According to GGA-PBEsol, neutral interstitial H in cubic ZnSe (32-atom cell) has a total magnetic moment per cell of 0.926 Bohr magnetons and a maximum atom-resolved spin moment of 0.156 Bohr magnetons. At the GGA-PBEsol level, As on the Ge site in ordered Si₀.₅Ge₀.₅ (space group Imm2) (under +1.2% of biaxial strain in the (110) plane, 1 in 16) shows a unit-cell parameter a of 3.900 angstrom, a lattice constant b of 3.963 angstrom, a unit cell dimension c of 5.604 angstrom, an average bond length at the dopant site (4 nearest neighbors) of 2.447 angstrom and a relative change in volume per atom of -0.349 %. According to GGA-PBE, InSe (space group Pnnm) has a theoretical band gap of 0.9 eV. When InSe (R3m) is measured, the band gap is 1.26 eV (300 K, Photoluminescence). According to r²SCAN, ordered Ga₀.₇₅In₀.₂₅N (space group Cm) has a crystallographic density Dx of 6.346 g/cm^3, a mean nearest-neighbour distance of 1.966 angstrom, a unit-cell parameter a of 22.07 angstrom, a lattice constant b of 3.271 angstrom, a unit cell dimension c of 5.701 angstrom and a lattice angle β of the conventional cell of 104.8 °. According to GGA-PBEsol, a (11-20)-oriented surface of AuGaTe₂ (space group P3m1) (6.6 Å film) has a theoretical band gap of 0.4 eV. According to GGA-PBEsol, Pt2Mo-type VNi₂ has a unit-cell parameter a of 2.497 angstrom, a lattice constant b of 3.518 angstrom, a unit cell dimension c of 7.505 angstrom, a crystallographic density Dx of 8.478 g/cm^3, a mean nearest-neighbour distance of 2.487 angstrom and a minimum distance between any two atoms of 2.484 angstrom. In the lab, it shows a = 2.559, b = 3.549, c = 7.641 Å (diffraction, on the paper's own axes). At the BLYP level, a neutral missing As atom in Cu2Sb-type Fe₂As (24-atom cell, As-rich) (remark: doubtful: it includes the strain energy of another functional's geometry) shows a defect formation energy of 0.4 eV. At the GGA-PBE level, a neutral missing Ge atom in Cs₂TiGe₃O₉ (space group P6₃/m) (30-atom cell) shows an average outward breathing displacement of the defect's nearest neighbours of 0.280 angstrom and a greatest distance moved by any host atom of 0.744 angstrom.